First-principles data

With HISS+SOC, we obtain for a film with its surfaces parallel to the (100) planes of K2CdGeSe4 (about 8 Å thick (on the ordered crystal's own axes), with S for the outermost Se) a calculated E_gap of 3.12 eV.
Calculations on a film with its surfaces parallel to the (311) planes of YbAl3 (about 8 Å thick, with In for the outermost Al) with DFT-HSE06 yield a calculated E_gap of 0.00 eV.
Calculations on Y2Au2Hg3 [No. 12] with DFT (LDA) yield a calculated E_gap of 0.00 eV.
With HSE12, we obtain for a film with its surfaces parallel to the (101) planes of CoAu5 (about 11 Å thick ({331} on the underlying cubic axes), with Ni for the outermost Au) a calculated E_gap of 0.00 eV.
Calculations on HgSrO2 [No. 166] with PBE0 yield a calculated E_gap of 4.77 eV.
With DFT-HSE06, we obtain for Pb4Cd3S3Se4 [Cm] a calculated E_gap of 0.87 eV.
With HSE03, we obtain for SrAu2SnS4 (100) [No. 23] (16.2 Å film) a calculated E_gap of 1.81 eV.
With DFT-r2SCAN, we obtain for Hf8Al3GaN4 [R-3m] a calculated E_gap of 0.00 eV.
Calculations on a nanosheet of AuCoF6 [No. 2] (1 layer) with r2SCAN+rVV10 yield a calculated E_gap of 1.43 eV.
Calculations on the (100) surface of IrRh3 [I4/mmm] (7.6 Å film) with DFT-r2SCAN yield a calculated E_gap of 0.00 eV.
With r2SCAN+D3(BJ), we obtain for ScIBr [No. 11] a calculated E_gap of 0.00 eV.
Calculations on beta-ZnMoO4 (001) (7.3 Å film) with DFT-r2SCAN yield a calculated E_gap of 2.67 eV. As measured, bulk ZnMoO4 (wolframite, P2/c) has a band gap of 3.22 eV.
Calculations on Sr3Au2Sn (101) [No. 123] (10.8 Å film) with DFT-HSE06 yield a calculated E_gap of 0.00 eV.
Calculations on Mg2Cd2Zn2Se5S [No. 5] with SOGGA11-X yield a calculated E_gap of 4.14 eV.
With DFT-r2SCAN, we obtain for a film with its surfaces parallel to the (10-11) planes of AuAg4 (about 10 Å thick ({733} on the underlying cubic axes), with In for the outermost Ag) a calculated E_gap of 0.00 eV.
With DFT-HSE06, we obtain for a sheet of WSeTe [Pmmn] (1 layer) a calculated E_gap of 1.64 eV.
Calculations on WIr2Al [No. 123] with DFT-r2SCAN yield a calculated E_gap of 0.00 eV.
Calculations on Lu2O2Se (11-20) [No. 194] (5.6 Å film) with DFT-HSE06 yield a calculated E_gap of 2.96 eV.
Calculations on the (10-11) surface of Rh4Cu [R-3m] (9.2 Å film) with HSE12s yield a calculated E_gap of 0.00 eV.
Calculations on a nanosheet of In2S3 [No. 55] (1 layer) with r2SCAN+D3(BJ)-ATM yield a calculated E_gap of 2.45 eV. In the lab, bulk In2S3 (beta, tetragonal, I41/amd) shows a band gap of 2.0 eV (single crystal, optical absorption).
Calculations on CdHgSSe [No. 156] with DFT-HSE06 yield a calculated E_gap of 0.76 eV.
With SCAN+rVV10, we obtain for a film with its surfaces parallel to the (100) planes of Ni2Si (about 8 Å thick, with Pd for the outermost Ni) a calculated E_gap of 0.00 eV.
Calculations on IrB (100) [No. 62] (11.5 Å film) with DFT-HSE06 yield a calculated E_gap of 0.00 eV.
With DFT-HSE06, we obtain for a (100) film of Hf5C4N (about 11 Å thick ({310} on the underlying cubic axes), with Si for the outermost C) a calculated E_gap of 0.00 eV.